Simulation summary

At the r2SCAN meta-GGA level, BaGaSn [P-6m2] shows a formation energy from the elements of -0.68 eV atom⁻¹. At the r2SCAN+D4 level, Zr3Rh2IrBi3 [Cc] shows a formation energy from the elements of -0.81 eV atom⁻¹. According to r2SCAN+U, Ac2CrMoO6 [P2_1/m] has a formation energy from the elements of -3.05 eV atom⁻¹. At the r2SCAN+D4 level, P5N5Cl10 [P1] shows a formation energy from the elements of -0.76 eV atom⁻¹. As measured, P4N4Cl8 (phase not stated) has a formation enthalpy of -259.2 kcal/mol (relative to white phosphorus). According to r2SCAN+rVV10, BaPb2Cl6 [P3] has a formation energy from the elements of -1.97 eV atom⁻¹. According to r2SCAN meta-GGA, Lu2WO6 [P-31c] has a formation energy from the elements of -3.19 eV atom⁻¹. At the DFT (PBE) level, lithium tetraborate (Li2B4O7) [C2] shows a formation energy from the elements of -2.34 eV atom⁻¹. When Li2B4O7 (I41cd) is measured, the formation enthalpy is -804 kcal/mol (298 K). According to r2SCAN meta-GGA, CsTl4F5 [P-1] has a formation energy from the elements of -2.03 eV atom⁻¹. At the r2SCAN meta-GGA level, PtGeSe [Pca2_1] shows a formation energy from the elements of -0.62 eV atom⁻¹. According to r2SCAN meta-GGA, YbCuGe [P6_3/mmc] has a formation energy from the elements of -0.61 eV atom⁻¹. At the r2SCAN+rVV10 level, Ca6PtO8 [Fm-3m] (NSP calculation) shows a formation energy from the elements of -2.80 eV atom⁻¹. At the r2SCAN meta-GGA level, Rb2La2Ti3O10 [I4/mmm] shows a formation energy from the elements of -3.30 eV atom⁻¹. According to r2SCAN+rVV10, NaCl-type holmium bismuthide has a formation energy from the elements of -1.10 eV atom⁻¹. When it is measured, the formation enthalpy is -224 kJ/mol, or -1.161 eV/atom (powder, 298 K, high-temperature direct synthesis calorimetry). According to BEEF-vdW, LiBaCl3 [Ama2] has a formation energy from the elements of -2.43 eV atom⁻¹. According to DFT (PBE), NaBaNbO4 [I-4] has a formation energy from the elements of -2.58 eV atom⁻¹. At the r2SCAN meta-GGA level, ordered Hf0.5Ti0.5Co3BeB [P6/mmm] (NSP calculation) shows a formation energy from the elements of -0.32 eV atom⁻¹. At the DFT (PBE) level, petedunnite (CaZnSi2O6) [C2/c] shows a formation energy from the elements of -2.60 eV atom⁻¹. At the PBE+U level, MnV2O5 [C2/c] shows a formation energy from the elements of -2.36 eV atom⁻¹. At the r2SCAN meta-GGA level, Ag2SrSiTe4 [I222] shows a formation energy from the elements of -0.57 eV atom⁻¹. According to r2SCAN meta-GGA, LaHfN3 [Pmmn] has a formation energy from the elements of -1.31 eV atom⁻¹. According to r2SCAN meta-GGA, lithium niobate (LiNbO3) [I4/mcm] has a formation energy from the elements of -2.57 eV atom⁻¹. Experiment gives LiNbO3 (rhombohedral, R3c) a formation enthalpy of -1342 kJ/mol (powder, 298 K, oxide melt solution calorimetry with thermochemical cycle). At the r2SCAN meta-GGA level, NiTaReO6 [P4_2nm] shows a formation energy from the elements of -2.10 eV atom⁻¹. At the r2SCAN meta-GGA level, Lu2NbO5(OH) [P2_1/c] shows a formation energy from the elements of -3.15 eV atom⁻¹. At the r2SCAN+D4 level, Si3H3OBr7·2H2O [P1] shows a formation energy from the elements of -0.89 eV atom⁻¹.